We ran HSE06 on monoclinic La8Si7Ge in Cm, no. 8 and found that its calculated band gap E_g is 0.00 eV.
When the (11-20) surface of BaPt3 in R-3m (4.5 Å film) is calculated with HSE06, the calculated band gap E_g is 0.00 eV.
We ran r2SCAN on the tetragonal Sn5GaMg4 (1 1 0) surface in P4/mmm, no. 123 (4.7 Å thick film) and found that its calculated band gap E_g is 0.00 eV.
We ran optB88-vdW on WMo in Cmme and found that its calculated band gap E_g is 0.00 eV.
We ran HSE06 on the hexagonal VRbBr3 (10-10) surface in P63/mmc, no. 194 (6.3 Å thick film) and found that its calculated band gap E_g is 3.37 eV.
We ran HSE06 on the monoclinic Sr5Si4 (0 1 0) surface in C2/m, no. 12 (9.6 Å thick film) and found that its calculated band gap E_g is 0.00 eV.
We ran HISS on the orthorhombic SnZnO3 (0 1 0) surface in Pnc2, no. 30 (7.8 Å thick film) and found that its calculated band gap E_g is 3.44 eV. Experimentally, bulk SnZnO3 (R-3) has a band gap of 3.7 eV (powder, optical absorption).
We ran HSE06 on monoclinic Ge2Si in P21, no. 4 and found that its calculated band gap E_g is 1.28 eV.
We ran HSE06 on rhombohedral LaSrTeSe in R3m, no. 160 and found that its calculated band gap E_g is 0.00 eV.
We ran PBEsol on orthorhombic ZrHfS in Imm2, no. 44 and found that its calculated band gap E_g is 0.00 eV.
When the orthorhombic Nb11Ta (0 0 1) surface in Immm, no. 71 (4.9 Å thick film) is calculated with HSE06, the calculated band gap E_g is 0.00 eV.
When the hexagonal CuY2Mg3 (10-10) surface in P63/mmc, no. 194 (10.2 Å thick film) is calculated with r2SCAN, the calculated band gap E_g is 0.00 eV.
When a (010) film of Sc6Zn5Sn (about 7 Å thick ({110} on the underlying cubic axes), with Lu for the outermost Sc) is calculated with HSE06, the calculated band gap E_g is 0.00 eV.
When a free-standing 2D crystal of monoclinic Ga4Se3S in C2/m, no. 12 (3L) is calculated with PBEsol+D3(BJ), the calculated band gap E_g is 1.41 eV.
When W2Cu5Pt7Ni2 in I-42m is calculated with PBEsol+DMFT, the calculated band gap E_g is 0.00 eV.
We ran PBEsol on the tetragonal NiCaGe (1 0 0) surface in P4/nmm, no. 129 (8.3 Å thick film) and found that its calculated band gap E_g is 0.00 eV.